KNdP4O12 (P21): calculated and measured properties

Volume
- calculated, r²SCAN0: 13.63 Å³/atom
- calculated, r2SCAN: 13.78 Å³/atom
- expt.: 13.72 Å³/atom (diffraction)

Density
- calculated, r2SCAN: 3.34 g/cm³
- calculated, r²SCAN0: 3.38 g/cm³
- expt.: 3.38 g/cm³ (monoclinic, from lattice constants)